Simulation summary

With GGA-PBEsol, we obtain for Al1 Ba2 O6 Ru1 (#225) (remark: not the ground state) a formation energy of -2.4 eV per atom.
With r2SCAN meta-GGA, we obtain for the Al3 As1 B1 P3 (010) surface (#25) (9.3 Å thick) an ionization potential of 5.2 eV.
With vdW-DF2, we obtain for H substituting for O in pyrite-type iridium dioxide (12.5% H doping) a density of states within about 0.4 eV of the Fermi level of 0.511 states/eV per atom.
Calculations on the Co5 Ta1 V2 (100) surface (#139) (3.6 Å thick) with GGA-PBEsol yield a surface energy of 3.0 J/m².
Calculations on Sb substituting for Sn (site 4 of 4) in Au2 In1 Sn3 (#187) (sublattice concentration 1/18) with r2SCAN meta-GGA (remark: doubtful) yield a substitution energy of 0.2 eV.
Calculations on the Ni1 Ta1 (001) surface (#129) (17.3 Å thick) with HISS+SOC yield a calculated band gap of 0.0 eV.
With LC-ωPBE, we obtain for Ba1 F1 O4 Ru1 (#12) a largest spin moment on one atom of 0.444 μB.
Calculations on the B19′ TiPd (010) surface (9.0 Å thick) with GGA-PBEsol yield a surface energy of 2.0 J/m².
With TASK, we obtain for a neutral As vacancy defect in As1 Ca1 K1 (#129) (24-atom simulation cell) a net spin moment of the cell of 1 μB and a largest spin moment on one atom of 0.042 μB.
Calculations on calcium iodide (#166) with HSE06+D3 yield a calculated widest gap near the Fermi level of 4.649 eV and a calculated gap between filled and empty levels of 4.649 eV. Experimentally, CaI2 (P-3m1) has a band gap of 6.0 eV.
With rev-vdW-DF2, we obtain for a two-dimensional structure of In2 S5 Zn2 (#160) (1 ML) a mean distance to the nearest neighbour of 2.403 Å, a height between the outermost atoms of 12.73 Å and a lattice constant a of 3.877 Å.
With HSEsol+SOC, we obtain for the Co2 La2 Mg1 (100) surface (#127) (10.9 Å thick) a work function of 2.2 eV.
Calculations on the In6 Y1 Zr5 (001) surface (#71) (20.0 Å thick) with HSE06 hybrid DFT (remark: doubtful: it includes the strain energy of another functional's geometry) yield a surface energy of 1.4 J/m².
Calculations on Ba3 Fe2 O9 Zn1 (#164) with GGA-PBEsol yield a net magnetic moment of 0.4 μB per atom.
With GGA-PBEsol, we obtain for a neutral Mn vacancy defect in Fe2 Mn1 Ni1 (#156) (36-atom simulation cell) (remark: doubtful) a density of states within about 0.4 eV of the Fermi level of 1.380 states/eV per atom, a spin polarisation near the Fermi level of -1.67 %, a net spin moment of the cell of 9.786 μB and a largest spin moment on one atom of 1.331 μB.
Calculations on the (100) surface of NbCoGe (Pnma) (9.4 Å film) with HSE06 hybrid DFT yield a calculated band gap of 0.0 eV.
Calculations on ordered Ta0.5Nb0.5C (#160) with PET-OMAD-S (machine-learned potential) yield a lowest optical phonon at the zone centre (negative if imaginary) of 161.9 cm⁻¹.
With DFT-LDA, we obtain for Si substituting for As (site 1 of 5) in Al3 As5 In4 P2 (#8) (sublattice concentration 1/15) (remark: doubtful: it includes the strain energy of another functional's geometry) a substitution energy of 1.8 eV.
With r2SCAN meta-GGA, we obtain for the F6 O1 Sn4 (010) surface (#19) (10.7 Å thick) a calculated smallest direct gap of 3.767 eV.
Calculations on the C4 Mo1 Si3 (010) surface (#8) (7.7 Å thick) with GGA-PBEsol yield a work function of 4.6 eV.
Calculations on a neutral Cu vacancy defect (next to 10 Cu and 2 Si) in pentacopper silicide (#189) (36-site supercell, μ_Si at the Si-rich limit) with vdW-DF2 (remark: doubtful: it includes the strain energy of another functional's geometry) yield a formation energy of -0.1 eV.
With HSE06 hybrid DFT, we obtain for Ga substituting for In (next to 4 As) in Al1 As2 In5 P4 (#115) (sublattice concentration 1/20) (remark: doubtful: it includes the strain energy of another functional's geometry) a substitution energy of -0.2 eV.
Calculations on Fe1 La1 Si1 (#129) with PBEsol+U yield a volume of 19 Å³ per atom.
Calculations on Ni1 Si4 Ti1 (#12) with HSEsol yield a density of states within about 0.4 eV of the Fermi level of 0.240 states/eV per atom.
Calculations on a two-dimensional structure of S4 Sn1 Zr1 (#15) (1 ML) with r2SCAN+D3(BJ) yield a formation energy of -1.1 eV per atom.
With GGA-PBEsol, we obtain for a neutral B vacancy defect (site 1 of 2) in Al3 B2 In1 P6 (#156) (supercell size: 36 atoms, reference: pure elements) (remark: doubtful) a formation energy of 1.5 eV.
With PET-OMAD-S+D3(BJ) (machine-learned potential), we obtain for mercuric sulfide (#5) a volume of 22 Å³ per atom. As measured, HgS (F-43m) has a volume of 25.05 Å³/atom (diffraction).
Calculations on the (010) surface of Sr2YTaO6 (P21/c) (5.9 Å film) with HISS+SOC (remark: doubtful: it includes the strain energy of another functional's geometry) yield a surface energy of 1.2 J/m².
Calculations on neutral interstitial Rh in Cl6 Li1 Na2 Rh1 (#146) (30-atom simulation cell) with DD-RSH-CAM yield a calculated widest gap near the Fermi level of 3.947 eV, a calculated gap between filled and empty levels of 3.947 eV, a net spin moment of the cell of 1 μB and a largest spin moment on one atom of 1.700 μB.
Calculations on the (110) surface of RuCo2Al3 (P4/mmm) (8.2 Å film) with HSE12 (remark: doubtful: the cells may be in different spin or electronic states, so their differences needn't come from the stated change) yield a density of states within about 0.2 eV of the Fermi level of 0.297 states/eV per atom.
With optB86b-vdW, we obtain for ScAl3N4 (P-43m) a bulk modulus of 181 GPa.
With GGA-PBEsol, we obtain for Sn substituting for Bi (site 2 of 3) in Ag1 Bi3 Br2 O4 (#38) (sublattice concentration 1/9) (remark: doubtful: it relaxed to a cell whose proportions differ from the given one's by over 8%) a net spin moment of the cell of 1 μB and a largest spin moment on one atom of 0.165 μB.